Ba2NiAg3Si2 in P3m1 (at 6 GPa) was studied in r2SCAN, where its cell volume per atom equals 21.9 Å3/atom.
Ga5AlP3As3 in P3m1 was studied in PBEsol, where its cell volume per atom equals 21.4 Å3/atom.
urea (CH4N2O) in P-421m (at 6 GPa) was studied in rVV10, where its min. optical phonon freq. at Γ (imag. as negative) equals -59.81 cm-1.
ScCr5N6 in C2/m (at 4 GPa) was studied in PBEsol, where its cell volume per atom equals 8.7 Å3/atom.
Within PBEsol, B20 manganese monosilicide in P2_13 (biaxially strained by +0.5% in the (110) plane) is found to have a cell volume per atom of 11.3 Å3/atom. As measured, unstrained MnSi (P213) has a volume of 11.82 Å³/atom (diffraction).
Within PET-OMat-S (machine-learned potential), LuPt5As in P4/mmm (remark: without LO-TO splitting) is found to have a highest optical phonon frequency at Γ of 222 cm-1.
SnW2S8 in P-3m1 was studied in rev-vdW-DF2, where its lattice constant a equals 7.161 angstrom, its length of lattice vector c equals 6.532 angstrom, its calculated density equals 4.253 g/cc and its mean NN distance equals 2.234 angstrom.
Within r2SCAN, HfRuGe in P-6m2 (on the lattice of NbRuGe) is found to have a bulk elastic modulus of 248 GPa.